{"formula": "Pt3Au", "sg": "C2/c", "xc": "PET-OMAD-S (machine-learned potential)", "volume [Å³ per atom]": 15.5}
{"formula": "orthorhombic SnO", "sg": "Pmn2₁", "xc": "r2SCAN+rVV10", "volume [Å³ per atom]": 19.0, "observed": "SnO (P4/nmm): volume 17.46 Å³/atom (diffraction)"}
{"formula": "cubic HfP", "sg": "Fm-3m", "xc": "PET-OMAD-S (machine-learned potential)", "volume [Å³ per atom]": 17.4}
{"formula": "orthorhombic HfC", "sg": "Immm", "xc": "PBE", "volume [Å³ per atom]": 12.5}
{"formula": "hexagonal RbSrAu₁₀", "sg": "P6/mmm", "xc": "SevenNet-0 (machine-learned potential)", "volume [Å³ per atom]": 22.6}
{"formula": "Sb2S2BrI", "sg": "Pmn21", "xc": "PET-OMat-S+D3(BJ) (machine-learned potential)", "volume [Å³ per atom]": 27.5}
{"formula": "MnP-type ZrTe", "sg": "Pnma", "xc": "PBE", "volume [Å³ per atom]": 24.6, "observed": "volume 24.20 Å³/atom (293 K, diffraction)"}
{"formula": "Cs6BiSb", "sg": "P4/mmm", "xc": "LAK", "volume [Å³ per atom]": 52.1}
{"formula": "cubic BaSrHfTiO₆", "sg": "F-43m", "xc": "MACE-MPA-0 (machine-learned potential)", "volume [Å³ per atom]": 13.6}
{"formula": "wurtzite SiGe", "sg": "P63mc", "xc": "SevenNet-l3i5 (machine-learned potential)", "volume [Å³ per atom]": 21.9}
{"formula": "ScTaO4", "sg": "I41/a", "xc": "PBE", "volume [Å³ per atom]": 11.2}
{"formula": "trigonal Ga₃PAsSb", "sg": "P3m1", "xc": "SevenNet-l3i5 (machine-learned potential)", "volume [Å³ per atom]": 24.5}